InSbSe (Pbam) / r2SCAN+rVV10 / volume: 30.3 Å³ per atom
holmium tantalum oxide (HoTa$_{3}$O$_{9}$) (P2$_{1}$/m) / r2SCAN meta-GGA / volume: 12.3 Å³ per atom
Li2NiMn(PO4)2 (P21/m) / r2SCAN+U / volume: 10.3 Å³ per atom
AgPtPS$_{2}$ (Cmc2$_{1}$) / r2SCAN+rVV10 / volume: 18.2 Å³ per atom
CdZn4S5 (I-4) / r2SCAN meta-GGA / volume: 20.6 Å³ per atom
Y4Zr3O12 (P-1) / r2SCAN+rVV10 / volume: 13.2 Å³ per atom
samarium rhodium hydride (SmRhH$_{3}$) (Cmcm) / r2SCAN meta-GGA / volume: 10.6 Å³ per atom
Ca3N2 (P-3m1) / r2SCAN meta-GGA / volume: 17.1 Å³ per atom
SmPtSn (Pnma) / r2SCAN meta-GGA / volume: 22.6 Å³ per atom
BaGa(BO$_{3}$)F$_{2}$ (P6$_{3}$/m) / r2SCAN meta-GGA / volume: 12.4 Å³ per atom [expt.: volume 12.54 Å³/atom (diffraction)]
Zr$_{3}$CTe (Cmcm) / r2SCAN meta-GGA / volume: 18.9 Å³ per atom
calcium magnesium germanide (CaMgGe) (P4/nmm) / r2SCAN meta-GGA / volume: 23.5 Å³ per atom